Computed values

MgGeP2 (Pna2_1, No. 33) by HSE → average volume per atom 22.1 Å³ per atom
HfFeCu2 (Pmmn, No. 59) by r²SCAN → average volume per atom 13.9 Å³ per atom
Li2CuVO4 (Pna2_1, No. 33) by r2SCAN+U → average volume per atom 10.8 Å³ per atom
Cs4(CN)Br3 (Aem2, No. 39) by r²SCAN → average volume per atom 35.6 Å³ per atom
NbTeF2 (P-1, No. 2) by r2SCAN+rVV10 → average volume per atom 18.3 Å³ per atom
Nb4VO12 (P1, No. 1) by r2SCAN+U → average volume per atom 12.6 Å³ per atom
Pd3InSi4 (Pm, No. 6) by r²SCAN → average volume per atom 17.3 Å³ per atom
RhZrTe4 (P2/m) by r2SCAN+rVV10 → average volume per atom 27.9 Å³ per atom
MgCu4Sn (F-43m) by r²SCAN → average volume per atom 14.2 Å³ per atom
Ti5VCrBi (R3m, No. 160) by GGA-PBEsol → average volume per atom 16.1 Å³ per atom
Ca2RuO5 (P212121) by r²SCAN → average volume per atom 12.4 Å³ per atom
Hf2Ti2Pd (I4/mmm, No. 139) by r²SCAN → average volume per atom 18.6 Å³ per atom
Sc3HfFe2Co2Sn4 (Pm, No. 6) by r²SCAN → average volume per atom 18.8 Å³ per atom
Ni2MoO5 (Ama2, No. 40) by r2SCAN+U → average volume per atom 11.6 Å³ per atom
LaLuMgAl (F-43m, No. 216) by r²SCAN → average volume per atom 26.0 Å³ per atom
Zn3PoO6 (R3, No. 146) by r²SCAN → average volume per atom 11.3 Å³ per atom
Mn3RhH (P-4m2) by r²SCAN → average volume per atom 11.7 Å³ per atom
NiSbAs (Cc, No. 9) by HSEsol → average volume per atom 19.5 Å³ per atom
Y7Ge (Fm-3m) by r²SCAN → average volume per atom 29.9 Å³ per atom
CuSnCl3 (R3c) by r²SCAN → average volume per atom 26.6 Å³ per atom
Cu2CoSbO5 (P-1, No. 2) by r2SCAN+U+rVV10 → average volume per atom 12.3 Å³ per atom
Zr4C3 (C2/m, No. 12) by r²SCAN → average volume per atom 15.0 Å³ per atom
Mn2V3O8 (P63) by r2SCAN+U → average volume per atom 11.1 Å³ per atom
ZnSnSb2 (I-42d) by r2SCAN+rVV10 → average volume per atom 31.1 Å³ per atom
KTlBiF6 (P3, No. 143) by r²SCAN → average volume per atom 15.1 Å³ per atom
Zn4InP5 (P-1) by r2SCAN+rVV10 → average volume per atom 19.6 Å³ per atom
Mg2O (Fm-3m, No. 225) by r²SCAN → average volume per atom 14.2 Å³ per atom
FeAlO3 (C2/m) by r2SCAN+U → average volume per atom 9.9 Å³ per atom [experimental value: FeAlO3 (Pna21): volume 9.82 Å³/atom (30 K, diffraction)]
KCaFeRu3P4 (Pmm2, No. 25) by r²SCAN → average volume per atom 17.8 Å³ per atom
Na5Hf3Ti4Te14 (R-3m, No. 166) by r²SCAN → average volume per atom 28.4 Å³ per atom
In3As4Br9 (R3m, No. 160) by r2SCAN+rVV10 → average volume per atom 32.8 Å³ per atom
BeCN2 (Cmc2_1, No. 36) by r²SCAN → average volume per atom 7.5 Å³ per atom